Simulation summary

[WC] Au2Cu3PdSn6 (space group R3, rhombohedral): density of states within about 0.4 eV of the Fermi level = 0.342 states/eV per atom
[SevenNet-0+D3(BJ) (machine-learned potential)] Hf4Se7Te (space group Pm, monoclinic): shear modulus (Hill average) = 19.10 GPa, Young's modulus (Hill average) = 49.12 GPa, Poisson's ratio (Hill average) = 0.286
[PBE+D3(BJ)] O2Sn, In_Sn in a sheet, 14.3% In-doped: net spin moment of the cell = 1 μB, largest spin moment on one atom = 0.160 μB
[PBE+D3] InTe (space group P6_3/mmc, hexagonal), 2D sheet, number of layers: 3: ionization energy = 4.88 eV
[HSE06@PBE] Ge2N2O (space group Cmc2_1, orthorhombic): computed band gap = 3.97 eV
[DFT (LDA)] CoB (space group Pnma), (001) surface, 5.8 Å film: density of states within about 0.2 eV of the Fermi level = 0.832 states/eV per atom
[WC] AlGaN8Sc4Y2 (space group P1, triclinic): computed band gap = 0.49 eV
[revTPSS] GeP6Si5, 2D sheet: energy of mixing from GeP and SiP as such sheets = 5.145 meV/atom
[MACE-MPA-0 (machine-learned potential)] CdHgS3Zn (space group P3m1, trigonal), neutral Cd_Hg, 24-atom simulation cell, with respect to the elemental phases: formation energy = -1.04 eV
[BLYP] Mo3N7W4 (space group P-6m2, hexagonal), Nb_Mo (site 2 of 2), 16.7% Nb-doped: density of states within about 0.4 eV of the Fermi level = 0.531 states/eV per atom
[PBE+D3(BJ)] GaSbSe2Te (space group R3m, rhombohedral), 2D sheet, 1 layer thick: cleavage energy = 0.47 J/m2
[DFT-r2SCAN] NbO4Y (space group P2_1, monoclinic), (100)-oriented surface, d_slab = 15.3 Å: electron affinity = 3.93 eV
[AM05] fcc Ir, (001)-oriented surface, d_slab = 9.7 Å (remark: doubtful: it includes the strain energy of another functional's geometry): surface energy = 3.24 J/m2
[DFT-PBE] GeSn3Si2N8 (space group Pm) (remark: doubtful): hole mass (harmonic mean over directions) = 1.946 m_e
[DFT-PBEsol] GaAlP2 (space group Pmc21): lattice constant a = 3.850 Å, lattice constant b = 6.660 Å, lattice constant c = 6.332 Å, density = 3.245 g/cm³, mean distance to the nearest neighbour = 2.358 Å, shortest distance between two atoms = 2.355 Å
[PET-OMat-S+D3(BJ) (machine-learned potential)] S4TiZr (space group P-3m1, trigonal), neutral S_i, 24-atom simulation cell, with respect to the elemental phases: formation energy = 1.24 eV
[DFT-PBEsol] C4Si3W (space group P-43m, cubic): bulk modulus = 208 GPa
[DFT-PBE] TiTa3NbC5 (space group Imm2), (010) surface, 4.4 Å film: mean distance to the nearest neighbour = 2.141 Å, distance between the film's outermost nuclei = 2.312 Å, shortest distance between two atoms = 2.109 Å
[DFT-PBE] Ge3Sn (space group Fmm2, orthorhombic), neutral V_Ge (next to 3 Ge and 1 Sn), supercell of 32 atoms (remark: doubtful: a label or description may not fit the structure that was computed): density of states within about 0.4 eV of the Fermi level = 0.202 states/eV per atom
[PBE+U] CoF3 (space group R-3c, rhombohedral), (10-10)-oriented surface, d_slab = 4.4 Å (remark: not the ground state): electron affinity = 7.42 eV
[DFT-PBEsol] B2 NiMn (space group Pm-3m): density of states within about 0.4 eV of the Fermi level = 0.803 states/eV per atom, spin polarisation near the Fermi level = -40.90 %, largest spin moment on one atom = 3.332 μB
[DFT-PBE] B2 FeRh (space group Pm-3m), (110) surface, 12.6 Å film: density of states within about 0.2 eV of the Fermi level = 0.924 states/eV per atom, spin polarisation near the Fermi level = -66.15 %, largest spin moment on one atom = 3.194 μB
[DFT (LDA)] Ge2Si2TiZr (space group C2, monoclinic) (remark: doubtful: it includes the strain energy of another functional's geometry): formation energy = -0.58 eV/atom
[DFT-PBE] rutile MoO2: lattice constant a = 4.666 Å, lattice constant c = 3.194 Å, density = 6.112 g/cm³, mean distance to the nearest neighbour = 2.011 Å, shortest distance between two atoms = 2.011 Å; vs measured: a = 4.847, c = 2.814 Å (diffraction); MoO2 (monoclinic, P21/c): density 6.44 g/cm³